At the PBEsol level, WVC (I-4m2) shows an average volume per atom of 11.6 Å³ per atom. According to PBEsol+D3, MgZnO2 (P3m1) has an average volume per atom of 11.8 Å³ per atom. According to r²SCAN, TiTaC (R3m) has an in-plane ρλ product of 11.77 10⁻¹⁶ Ω m² and a ρλ product along [001] of 7.704 10⁻¹⁶ Ω m². According to PBEsol, RuRh2Al3 (P-3m1) has a bulk modulus B0 of 218 GPa. At the PBEsol level, HfPdSi (Pnma) shows an average volume per atom of 15.7 Å³ per atom. Experiment gives it a volume of 16.05 Å³/atom (diffraction). At the PBEsol level, V2TaNbC4 (P4/mmm) shows an electronic density of states near the Fermi level (within about 0.2 eV) of 0.497 states/eV per atom, a shear modulus (VRH average) of 216.9 GPa, an E_Hill of 531.3 GPa, a single-crystal elastic constant C11 of 609.0 GPa, a single-crystal elastic constant C12 of 226.1 GPa and a single-crystal elastic constant C13 of 129.1 GPa. At the PBEsol level, SrAlGeH (P3m1) shows a length of lattice vector a of 4.231 Å, a cell parameter along the c axis of 4.843 Å, a calculated density of 4.163 g/cm³, a ⟨dNN⟩ of 2.122 Å and a mean bond length at the Sr site for 3-fold coordination of 2.485 Å. As measured, it has a = 4.244 Å (powder diffraction). At the PW91 level, antifluorite Rb2Se (Fm-3m) shows an average volume per atom of 42.7 Å³ per atom. Experimentally, it has a volume of 42.97 Å³/atom (diffraction).